A (110) slab of Pd-Ni-Au compound PdNiAu2 (P4/mmm) (4.1 Å thick layer) was studied in DFT-PBE, where its magnetic moment equals 0.24 Bohr magnetons per atom.

the magnesium zinc oxide MgZnO2 (Ima2) was studied in DFT (LDA), where its calculated largest energy gap near the Fermi level equals 1.643 eV and its calculated occupied-unoccupied gap equals 1.643 eV. Experimentally, MgZnO2 (alloy, P63mc) has a band gap of 4.5 eV (film).

Within HSEsol, the B(C) defect (site 1 of 2) in SnSi3C4 (R3m) (1 in every 16, with -0.5% equibiaxial strain parallel to (111) in the ordered crystal's frame) (remark: doubtful) is found to have a cell spin magnetic moment of 0.000 μ_B and a maximum atom-resolved spin moment of 0.000 μ_B.

Within DFT-PBE, Li2CuO2 (Immm) is found to have a maximum atom-resolved spin moment of 0.547 μ_B. Experiment gives Li2CuO2 (Immm) an ordered moment of 0.96 μB (for Cu, with the whole moment ascribed to copper, at 1.5 K, by neutron diffraction, on a powder).

Within MACE-MPA-0 (machine-learned potential), the (100) surface of BaCaZr2O6 (Imm2) (11.8 Å film) (remark: doubtful: the cells may differ in a second way, such as a distortion that only some of them made, so their differences needn't come from the stated change) is found to have a specific surface energy of 0.95 J m-2.

The F(i)^0 defect in lead germanide PbGe7 (P3m1) (supercell of 32 atoms) was studied in DFT-PBEsol, where its density of electronic states g(E) within roughly 0.4 eV on either side of the Fermi level equals 0.164 states/eV per atom.

The V(Be)^0 defect (site 1 of 2) in beryllium zinc cadmium oxide Be2ZnCdO4 (Pm) (supercell of 32 atoms) was studied in DFT-PBEsol, where its mean radial displacement of the defect's first coordination shell (positive outward) equals 0.192 Å and its largest displacement of a host atom equals 0.329 Å.

A (001) slab of lanthanum niobium oxide LaNbO4 (I4_1/a) (8.8 Å thick layer) was studied in DFT-PBE, where its electron affinity equals 3.01 eV.